DFT results

- InNi4Pt [P-6m2]: PBEsol total magnetic moment per atom 0.1 μB/atom
- Al4Co5Ti [P4/mmm]: PBEsol total magnetic moment per atom 0.0 μB/atom
- TaOsAgO6 [P312], -2% biaxial strain in the (0001) plane: LDA total magnetic moment per atom 0.1 μB/atom
- MnSe4Ta2 [C2/m], ferromagnetic alignment: PBEsol total magnetic moment per atom 0.6 μB/atom
- MnNi2PdPt2 [P2/m], cell parameters taken from MnFePt2Ni2: r²SCAN total magnetic moment per atom 0.0 μB/atom
- Cu2S5Sr2U [C2/m]: BEEF-vdW total magnetic moment per atom 0.2 μB/atom
- K2VCl3F [Immm], spins alternating (001) planes: r²SCAN total magnetic moment per atom 0.0 μB/atom
- LiMgFeO3 [Imm2], +1.5% uniaxial strain along [001]: HSE06 total magnetic moment per atom 0.0 μB/atom
- Al3Co2Fe3 [R3m], pressure: 3 GPa: optPBE-vdW total magnetic moment per atom 0.4 μB/atom
- CoFe3Ni2Pt2 [Pmmm], -0.75% [100] uniaxial strain: PBEsol total magnetic moment per atom 1.5 μB/atom
- iron diboride [P6/mmm]: BLYP (remark: doubtful: it relaxed to a cell whose proportions differ from the given one's by over 8%) total magnetic moment per atom 0.3 μB/atom
- dibarium ferrite [P4/mmm], up-down-up-down spin configuration: r²SCAN total magnetic moment per atom 0.0 μB/atom
- C8H28F10N4O2Ti2 [P21/c]: LDA (remark: not the ground state) total magnetic moment per atom 0.0 μB/atom
- CrSnO2 [P63/mmc], spins parallel: r²SCAN total magnetic moment per atom 0.7 μB/atom
- C6Mn2P6Ru [P-31m]: WC total magnetic moment per atom 0.0 μB/atom
- CoFe2Ge [P4/mmm]: HSE03 total magnetic moment per atom 2.0 μB/atom [measured: CoFe2Ge (F-43m): saturation moment per atom = 1.35 μB (polycrystal, 5 K, SQUID magnetometry at 5 T)]